post-perovskite NaZnF3 (Cmcm): calculated and measured properties

Bulk modulus: experiment: 69.88 GPa (synchrotron X-ray diffraction in a diamond anvil cell) | calculated: MACE-MPA-0 (machine-learned potential) 56.89 GPa; DFT-r2SCAN 73.4 GPa